Simulation summary

[DFT (PBEsol)] zirconium dioxide (P4_2/nmc) (remark: doubtful): shear modulus (Hill average) = 74.42 GPa, Young's modulus (Hill average) = 197.4 GPa, elastic constant C11 = 370.9 GPa, elastic constant C33 = 307.3 GPa, Poisson's ratio (Hill average) = 0.326, longitudinal speed of sound in a polycrystal = 6.849 km/s; vs experiment: Young's modulus 210 GPa (tetragonal, ceramic, Y2O3-stabilised (Y-TZP)), Poisson's ratio 0.31 (298 K, partially stabilised with 3 mol% Y2O3); ZrO2 (monoclinic, P21/c): shear modulus 96 GPa (polycrystal, 298 K); ZrO2 (phase not stated): longitudinal speed of sound 7020 m/s (ceramic, sample density 5.70 g/cm3)
[r2SCAN+rVV10] NbZrSi2O8 (I-4): calculated band gap = 0.0 eV
[DFT-LDA] Ga3AlN3P (P3m1), sheared by +4.5% between the [0001] and [1-100] axes: calculated band gap = 0.0 eV
[r2SCAN meta-GGA] Al2PAs (P3m1), +1.5% biaxial strain in the (0001) plane: calculated band gap = 1.8 eV
[DFT (PBEsol)] germanium monosulfide, two-dimensional crystal: lattice constant a = 3.744 Å, mean distance to the nearest neighbour = 2.376 Å, height between the outermost atoms = 2.408 Å, shortest distance from Ge to its first shell of neighbours = 2.376 Å, longest distance from Ge to its first shell of neighbours = 2.510 Å
[DFT (PBE)] copper antimony ditelluride (R3m), under 2 GPa pressure: volume = 31 Å³/atom
[vdW-DF-cx] WMoP2As2 (Cm), ε_[001] = -1%, uniaxial: volume = 16 Å³/atom
[DFT (PBEsol)] Hf2ZrO6 (P-3m1): hole mass (harmonic mean over directions) = 0.705 m_e
[WC] Zr2N2O (C2/m): calculated smallest direct gap = 2.001 eV
[PBE+D3(BJ)] 1T-platinum diselenide, ε_[1-100] = -2%, uniaxial: lattice constant a = 3.723 Å, lattice constant c = 4.855 Å, density = 9.932 g/cm³, mean distance to the nearest neighbour = 2.512 Å, shortest distance from Pt to its first shell of neighbours = 2.512 Å, longest distance from Pt to its first shell of neighbours = 2.526 Å; vs experiment: unstrained PtSe2 (1T bulk, P-3m1): a = 3.727 Å; unstrained PtSe2 (P-3m1): density 9.53 g/cm³
[DFT (PBEsol)] FeSi2 (P4/mmm): volume = 12 Å³/atom; vs experiment: volume 12.88 Å³/atom (diffraction)
[DFT-LDA] TiWO2 (P-6): density of states within about 0.4 eV of the Fermi level = 0.681 states/eV per atom
[r2SCAN+rVV10] h-boron nitride, under 1.5 GPa pressure: volume = 9 Å³/atom; vs experiment: BN (P63/mmc) at ambient pressure: volume 9.04 Å³/atom (diffraction)
[DFT (PBEsol)] Cd2SSe (P3m1), P3m1 ordered phase, 17% dissimilar pairs: energy of formation = -0.6 eV/atom
[r2SCAN meta-GGA] HfRhGe (P-62m), under 4 GPa pressure: lattice constant a = 6.525 Å, lattice constant c = 3.888 Å, density = 12.30 g/cm³, mean distance to the nearest neighbour = 2.587 Å, shortest distance from Ge to its first shell of neighbours = 2.500 Å, longest distance from Ge to its first shell of neighbours = 2.777 Å; vs experiment: HfRhGe (P-62m) at ambient pressure: a = 6.591, c = 3.882 Å (X-ray powder diffraction)
[DFT (PBE)] Ga5AlN5P (P3m1), +1.5% biaxial strain parallel to (0001): lattice constant a = 3.348 Å, lattice constant c = 16.31 Å, density = 4.998 g/cm³, mean distance to the nearest neighbour = 2.008 Å, shortest distance from N to its first shell of neighbours = 1.969 Å, longest distance from N to its first shell of neighbours = 2.025 Å